First-principles data

According to r2SCAN, V₄AlSn [P3m1, No. 156] has a volume per atom of 16 Å^3/atom.
At the r²SCAN+U level, Y₅Mo₂O₁₂ [C2, No. 5] shows a volume per atom of 13 Å^3/atom. Measurements on Y5Mo2O12 (C2/m) find a volume of 13.10 Å³/atom (diffraction).
At the r²SCAN+rVV10 level, Ba₂ZnIn₃ [Cm, No. 8] shows a volume per atom of 30 Å^3/atom.
At the r²SCAN+rVV10 level, Rb₂Sn(OH)₆ (rubidium hexahydroxostannate) [R-3, No. 148] shows a volume per atom of 11 Å^3/atom.
According to r2SCAN, Rh₂TaGa [I4/mmm, No. 139] has a volume per atom of 15 Å^3/atom.
According to r2SCAN, BaYCuTe₃ [Cmcm, No. 63] has a volume per atom of 32 Å^3/atom. As measured, it has a volume of 30.44 Å³/atom (diffraction).
According to r²SCAN+rVV10, cadmoselite (cadmium selenide) has a volume per atom of 28 Å^3/atom. Experiment gives it a volume of 28.05 Å³/atom (diffraction).
At the r2SCAN level, HgO (mercury oxide) [Pm-3m, No. 221] shows a volume per atom of 13 Å^3/atom. Experimentally, HgO (Imm2) has a volume of 16.13 Å³/atom (diffraction).